Mn2Fe3Al4 (P-3m1); r²SCAN; maximum local moment m_max 3.29 μB; spontaneous magnetization 1.33 T; absolute spin polarisation at the Fermi level 31 %; ferromagnetic stabilization energy relative to the lowest competing magnetic order 73 meV per magnetic atom
ZrTi4N2 (R-3m, #166); r²SCAN+D4 (remark: the magnetic order is undecided); maximum local moment m_max 0.21 μB; spontaneous magnetization 0.08 T; absolute spin polarisation at the Fermi level 14 %; ferromagnetic stabilization energy relative to the lowest competing magnetic order 0.0 meV per magnetic atom
Hf2Mn3Ir (P6_3/mmc, #194); r²SCAN (remark: the magnetic order is undecided); maximum local moment m_max 3.12 μB; spontaneous magnetization 0.00 T; absolute spin polarisation at the Fermi level 0.00 %; ferromagnetic stabilization energy relative to the lowest competing magnetic order -46 meV per magnetic atom
Fe13O15 (P-1, #2); r²SCAN+U; maximum local moment m_max 3.95 μB; spontaneous magnetization 0.00 T; ferromagnetic stabilization energy relative to the lowest competing magnetic order -65 meV per magnetic atom
Li2Mn3(BO3)3 (P1); r²SCAN+U; maximum local moment m_max 4.05 μB; spontaneous magnetization 0.00 T; ferromagnetic stabilization energy relative to the lowest competing magnetic order -16 meV per magnetic atom
Gd4Te7 (P-4m2, #115); r²SCAN (remark: the magnetic order is undecided); maximum local moment m_max 7.06 μB; spontaneous magnetization 0.96 T; absolute spin polarisation at the Fermi level 8 %; ferromagnetic stabilization energy relative to the lowest competing magnetic order 1 meV per magnetic atom
MnFeCo2 (Fm-3m); r²SCAN; maximum local moment m_max 3.14 μB; spontaneous magnetization 2.31 T; absolute spin polarisation at the Fermi level 28 %; ferromagnetic stabilization energy relative to the lowest competing magnetic order 258 meV per magnetic atom
NiAl2O4 (Imma); r²SCAN+U; maximum local moment m_max 1.67 μB; spontaneous magnetization 0.00 T; ferromagnetic stabilization energy relative to the lowest competing magnetic order -7 meV per magnetic atom
MnVO4 (Imma); r²SCAN+U+rVV10; maximum local moment m_max 3.27 μB; spontaneous magnetization 0.00 T; ferromagnetic stabilization energy relative to the lowest competing magnetic order -37 meV per magnetic atom
Fe6Ga (R-3m, #166); r²SCAN; maximum local moment m_max 2.77 μB; spontaneous magnetization 2.13 T; absolute spin polarisation at the Fermi level 22 %; ferromagnetic stabilization energy relative to the lowest competing magnetic order 68 meV per magnetic atom
Mn2CrO4 (C2/c, #15); r²SCAN; maximum local moment m_max 3.91 μB; spontaneous magnetization 0.00 T; ferromagnetic stabilization energy relative to the lowest competing magnetic order -63 meV per magnetic atom [lab value: Mn2CrO4 (spinel): saturation moment per atom = 0.154 μB]
Ba3CoN3 (P63/m); r²SCAN; maximum local moment m_max 1.99 μB; spontaneous magnetization 0.00 T; absolute spin polarisation at the Fermi level 0.00 %; ferromagnetic stabilization energy relative to the lowest competing magnetic order -57 meV per magnetic atom
ZrRh2Au (P4/mmm, #123); r²SCAN (remark: the magnetic order is undecided); maximum local moment m_max 0.20 μB; spontaneous magnetization 0.07 T; absolute spin polarisation at the Fermi level 32 %; ferromagnetic stabilization energy relative to the lowest competing magnetic order 2 meV per magnetic atom
Mn3Fe3(PO4)4 (P-1, #2); r²SCAN (remark: the magnetic order is undecided); maximum local moment m_max 4.18 μB; spontaneous magnetization 0.12 T; ferromagnetic stabilization energy relative to the lowest competing magnetic order -17 meV per magnetic atom
BaMnAsF (P4/nmm, #129); r²SCAN; maximum local moment m_max 4.02 μB; spontaneous magnetization 0.00 T; ferromagnetic stabilization energy relative to the lowest competing magnetic order -422 meV per magnetic atom [lab value: ordered moment = 3.65 μB (tetragonal ZrCuSiAs-type, for Mn, 4 K, neutron powder diffraction)]
ScFeAl (Amm2, #38); r²SCAN; maximum local moment m_max 2.53 μB; spontaneous magnetization 0.41 T; absolute spin polarisation at the Fermi level 16 %; ferromagnetic stabilization energy relative to the lowest competing magnetic order 4 meV per magnetic atom
Mn3Nb6O11 (P-3m1, #164); r²SCAN+U (remark: the magnetic order is undecided); maximum local moment m_max 4.21 μB; spontaneous magnetization 0.00 T; ferromagnetic stabilization energy relative to the lowest competing magnetic order -29 meV per magnetic atom
huntite-type gadolinium gallium borate; r²SCAN (remark: the magnetic order is undecided); maximum local moment m_max 6.89 μB; spontaneous magnetization 0.42 T; ferromagnetic stabilization energy relative to the lowest competing magnetic order 0.0 meV per magnetic atom
Co7Pd6 (R-3m, #166); r²SCAN; maximum local moment m_max 2.13 μB; spontaneous magnetization 1.08 T; absolute spin polarisation at the Fermi level 67 %
ScCrCl6 (P-31c, #163); r²SCAN+U+rVV10 (remark: the magnetic order is undecided); maximum local moment m_max 2.74 μB; spontaneous magnetization 0.00 T; ferromagnetic stabilization energy relative to the lowest competing magnetic order 0.0 meV per magnetic atom
CuV5O12 (C2, #5); r²SCAN+U (remark: the magnetic order is undecided); maximum local moment m_max 1.45 μB; spontaneous magnetization 0.10 T; ferromagnetic stabilization energy relative to the lowest competing magnetic order 1 meV per magnetic atom
Lu2Co3Al (R-3m, #166); r²SCAN (remark: the magnetic order is undecided); maximum local moment m_max 1.61 μB; spontaneous magnetization 0.48 T; absolute spin polarisation at the Fermi level 28 %; ferromagnetic stabilization energy relative to the lowest competing magnetic order 2 meV per magnetic atom
Y6C3Te2 (C2/m, #12); r²SCAN; maximum local moment m_max 0.04 μB; spontaneous magnetization 0.06 T; absolute spin polarisation at the Fermi level 14 %
Ti2VO4 (C2/c, #15); r²SCANh; maximum local moment m_max 2.10 μB; spontaneous magnetization 0.00 T
PrCo12B6 (R-3m); r²SCAN (remark: 4f moments left out); maximum local moment m_max 1.35 μB; spontaneous magnetization 0.59 T; absolute spin polarisation at the Fermi level 27 %; ferromagnetic stabilization energy relative to the lowest competing magnetic order 22 meV per magnetic atom [lab value: saturation moment per atom = 0.442 μB (4 K, at 2 T)]
Cr3B4 (Immm, #71); r²SCAN; maximum local moment m_max 1.48 μB; spontaneous magnetization 0.00 T; absolute spin polarisation at the Fermi level 0.00 %; ferromagnetic stabilization energy relative to the lowest competing magnetic order -28 meV per magnetic atom
Ca2(O2)3 (C2/m, #12); r²SCAN+U+rVV10; maximum local moment m_max 0.43 μB; spontaneous magnetization 0.00 T; ferromagnetic stabilization energy relative to the lowest competing magnetic order -7 meV per magnetic atom
Hf4Os3Ir (Im-3m); r²SCAN (remark: the magnetic order is undecided); maximum local moment m_max 0.08 μB; spontaneous magnetization 0.01 T; absolute spin polarisation at the Fermi level 3 %; ferromagnetic stabilization energy relative to the lowest competing magnetic order 0.0 meV per magnetic atom
(NO2)PtF6 (Cmmm, #65); optB86b-vdW (remark: the magnetic order is undecided); maximum local moment m_max 0.36 μB; spontaneous magnetization 0.09 T; ferromagnetic stabilization energy relative to the lowest competing magnetic order 4 meV per magnetic atom
GdRhTe (Pnma, #62); r²SCAN (remark: the magnetic order is undecided); maximum local moment m_max 7.04 μB; spontaneous magnetization 1.25 T; absolute spin polarisation at the Fermi level 70 %; ferromagnetic stabilization energy relative to the lowest competing magnetic order 1 meV per magnetic atom
ZnNiO2 (R-3m); r²SCAN+U; maximum local moment m_max 1.69 μB; spontaneous magnetization 0.00 T; ferromagnetic stabilization energy relative to the lowest competing magnetic order -6 meV per magnetic atom
FeCo3Ge (Cmcm, #63); r²SCAN; maximum local moment m_max 3.02 μB; spontaneous magnetization 1.54 T; absolute spin polarisation at the Fermi level 35 %; ferromagnetic stabilization energy relative to the lowest competing magnetic order 116 meV per magnetic atom